{"formula": "KCoMn₂S₄", "sg": "No. 13", "xc": "r²SCAN", "remark": "the magnetic order is undecided", "maximum local magnetic moment [Bohr magnetons]": 3.90, "saturation magnetization [T]": 0.34, "magnitude of the spin polarization at the Fermi level [%]": 100}
{"formula": "Li₃Mn₂BeP₃", "sg": "No. 8", "xc": "r²SCAN+rVV10", "maximum local magnetic moment [Bohr magnetons]": 3.71, "saturation magnetization [T]": 0.00, "energy advantage of parallel spin alignment over the best alternative arrangement [meV per magnetic atom]": -565}
{"formula": "maxwellite-type NaFe(SO₄)F", "xc": "r²SCAN+U", "maximum local magnetic moment [Bohr magnetons]": 3.40, "saturation magnetization [T]": 0.00, "energy advantage of parallel spin alignment over the best alternative arrangement [meV per magnetic atom]": -18}
{"formula": "CsU2Te6", "sg": "Immm", "xc": "PBE", "maximum local magnetic moment [Bohr magnetons]": 2.11, "saturation magnetization [T]": 0.14, "magnitude of the spin polarization at the Fermi level [%]": 92, "energy advantage of parallel spin alignment over the best alternative arrangement [meV per magnetic atom]": 0.0}
{"formula": "Gd₃MgN", "sg": "No. 221", "xc": "r²SCAN", "maximum local magnetic moment [Bohr magnetons]": 7.06, "saturation magnetization [T]": 2.21, "magnitude of the spin polarization at the Fermi level [%]": 37, "energy advantage of parallel spin alignment over the best alternative arrangement [meV per magnetic atom]": 10}
{"formula": "Li₂FeAlO₄", "sg": "No. 31", "xc": "r²SCAN", "maximum local magnetic moment [Bohr magnetons]": 3.71, "saturation magnetization [T]": 0.00, "energy advantage of parallel spin alignment over the best alternative arrangement [meV per magnetic atom]": -7.3}
{"formula": "Nb₃Mn₃Ge₂Sb", "sg": "No. 189", "xc": "PBE", "maximum local magnetic moment [Bohr magnetons]": 2.47, "saturation magnetization [T]": 0.16, "magnitude of the spin polarization at the Fermi level [%]": 5, "energy advantage of parallel spin alignment over the best alternative arrangement [meV per magnetic atom]": -91}
{"formula": "AcCuP", "sg": "No. 194", "xc": "r²SCAN", "maximum local magnetic moment [Bohr magnetons]": 0.13, "saturation magnetization [T]": 0.09, "magnitude of the spin polarization at the Fermi level [%]": 21, "energy advantage of parallel spin alignment over the best alternative arrangement [meV per magnetic atom]": 7}
{"formula": "Ba₂CuPdO₄", "sg": "No. 11", "xc": "r²SCAN", "maximum local magnetic moment [Bohr magnetons]": 0.48, "saturation magnetization [T]": 0.00, "energy advantage of parallel spin alignment over the best alternative arrangement [meV per magnetic atom]": -73}
{"formula": "Ca₄CoO₅", "sg": "No. 166", "xc": "r²SCAN+U", "maximum local magnetic moment [Bohr magnetons]": 2.64, "saturation magnetization [T]": 0.00, "energy advantage of parallel spin alignment over the best alternative arrangement [meV per magnetic atom]": -22}
{"formula": "KMnWF₆", "sg": "No. 47", "xc": "r²SCAN+U", "maximum local magnetic moment [Bohr magnetons]": 4.23, "saturation magnetization [T]": 0.00, "energy advantage of parallel spin alignment over the best alternative arrangement [meV per magnetic atom]": -21}
{"formula": "Mg4VO5", "sg": "I4/m", "xc": "r²SCAN+U", "maximum local magnetic moment [Bohr magnetons]": 2.20, "saturation magnetization [T]": 0.00, "energy advantage of parallel spin alignment over the best alternative arrangement [meV per magnetic atom]": -41}
{"formula": "dimanganese boride (Mn₂B)", "sg": "No. 123", "xc": "r²SCAN", "maximum local magnetic moment [Bohr magnetons]": 3.48, "saturation magnetization [T]": 2.05, "magnitude of the spin polarization at the Fermi level [%]": 23, "energy advantage of parallel spin alignment over the best alternative arrangement [meV per magnetic atom]": 57}
{"formula": "silver iron oxide (AgFeO₂)", "sg": "No. 122", "xc": "r²SCAN+U", "maximum local magnetic moment [Bohr magnetons]": 3.70, "saturation magnetization [T]": 0.00, "energy advantage of parallel spin alignment over the best alternative arrangement [meV per magnetic atom]": -263}
{"formula": "GdGaCl", "sg": "No. 164", "xc": "r²SCAN+rVV10", "maximum local magnetic moment [Bohr magnetons]": 7.06, "saturation magnetization [T]": 0.00, "magnitude of the spin polarization at the Fermi level [%]": 0.0, "energy advantage of parallel spin alignment over the best alternative arrangement [meV per magnetic atom]": -16}
{"formula": "LiNpO₃", "sg": "No. 63", "xc": "r²SCAN", "maximum local magnetic moment [Bohr magnetons]": 1.78, "saturation magnetization [T]": 0.00}
{"formula": "CrTiO₃", "sg": "No. 5", "xc": "r²SCAN+U", "maximum local magnetic moment [Bohr magnetons]": 2.42, "saturation magnetization [T]": 0.00, "energy advantage of parallel spin alignment over the best alternative arrangement [meV per magnetic atom]": -32.7}
{"formula": "KNa₃FeO₅", "sg": "No. 2", "xc": "r²SCAN+U", "maximum local magnetic moment [Bohr magnetons]": 2.61, "saturation magnetization [T]": 0.00, "energy advantage of parallel spin alignment over the best alternative arrangement [meV per magnetic atom]": -23}
{"formula": "PbMnF₆", "sg": "No. 166", "xc": "r²SCAN", "maximum local magnetic moment [Bohr magnetons]": 2.43, "saturation magnetization [T]": 0.00, "energy advantage of parallel spin alignment over the best alternative arrangement [meV per magnetic atom]": -2}
{"formula": "NaMn2F7", "sg": "C2/c", "xc": "PBE", "maximum local magnetic moment [Bohr magnetons]": 3.36, "saturation magnetization [T]": 0.62, "magnitude of the spin polarization at the Fermi level [%]": 100, "energy advantage of parallel spin alignment over the best alternative arrangement [meV per magnetic atom]": 8}
{"formula": "CrMoI₆", "sg": "No. 146", "xc": "r²SCAN+rVV10", "maximum local magnetic moment [Bohr magnetons]": 3.13, "saturation magnetization [T]": 0.25, "energy advantage of parallel spin alignment over the best alternative arrangement [meV per magnetic atom]": 3}
{"formula": "K₂PtBi", "sg": "No. 38", "xc": "r²SCAN", "maximum local magnetic moment [Bohr magnetons]": 0.10, "saturation magnetization [T]": 0.03, "magnitude of the spin polarization at the Fermi level [%]": 54, "energy advantage of parallel spin alignment over the best alternative arrangement [meV per magnetic atom]": 5}
{"formula": "NaNiF₂", "sg": "No. 123", "xc": "r²SCAN", "maximum local magnetic moment [Bohr magnetons]": 1.08, "saturation magnetization [T]": 0.00, "energy advantage of parallel spin alignment over the best alternative arrangement [meV per magnetic atom]": -63}
{"formula": "Mn₃CoN", "sg": "No. 115", "xc": "PBE", "maximum local magnetic moment [Bohr magnetons]": 2.15, "saturation magnetization [T]": 0.00, "magnitude of the spin polarization at the Fermi level [%]": 0.0, "energy advantage of parallel spin alignment over the best alternative arrangement [meV per magnetic atom]": -104}
{"formula": "Li4Mn3O8", "sg": "R-3m", "xc": "r²SCAN+U", "remark": "the magnetic order is undecided", "maximum local magnetic moment [Bohr magnetons]": 2.63, "saturation magnetization [T]": 0.76, "energy advantage of parallel spin alignment over the best alternative arrangement [meV per magnetic atom]": 0.0}
{"formula": "KAgPO₄", "sg": "No. 49", "xc": "r²SCAN", "maximum local magnetic moment [Bohr magnetons]": 0.38, "saturation magnetization [T]": 0.00, "energy advantage of parallel spin alignment over the best alternative arrangement [meV per magnetic atom]": -59}
{"formula": "Au2TcCl6", "sg": "P-1", "xc": "r²SCAN+rVV10", "maximum local magnetic moment [Bohr magnetons]": 1.91, "saturation magnetization [T]": 0.00, "energy advantage of parallel spin alignment over the best alternative arrangement [meV per magnetic atom]": -18}
{"formula": "Mn₅Ti₇O₁₆", "sg": "No. 2", "xc": "r²SCAN+U", "maximum local magnetic moment [Bohr magnetons]": 4.21, "saturation magnetization [T]": 0.32, "energy advantage of parallel spin alignment over the best alternative arrangement [meV per magnetic atom]": -27}
{"formula": "Li₂VOF₄", "sg": "No. 63", "xc": "r²SCAN+U", "remark": "the magnetic order is undecided", "maximum local magnetic moment [Bohr magnetons]": 0.80, "saturation magnetization [T]": 0.13, "energy advantage of parallel spin alignment over the best alternative arrangement [meV per magnetic atom]": 0.0}
{"formula": "manganese(IV) oxide (MnO₂)", "sg": "No. 87", "xc": "HSE06", "maximum local magnetic moment [Bohr magnetons]": 2.58, "saturation magnetization [T]": 0.00, "energy advantage of parallel spin alignment over the best alternative arrangement [meV per magnetic atom]": -24, "experiment": "MnO2 (rutile, P42/mnm): ordered moment 2.34 μB (for Mn, neutron scattering)"}
{"formula": "NaMgCoH₄", "sg": "No. 107", "xc": "r²SCAN", "maximum local magnetic moment [Bohr magnetons]": 1.29, "saturation magnetization [T]": 0.00, "energy advantage of parallel spin alignment over the best alternative arrangement [meV per magnetic atom]": -42}
{"formula": "NiCr₂Se₄", "sg": "No. 12", "xc": "r²SCAN+rVV10", "maximum local magnetic moment [Bohr magnetons]": 2.79, "saturation magnetization [T]": 0.00, "energy advantage of parallel spin alignment over the best alternative arrangement [meV per magnetic atom]": -43}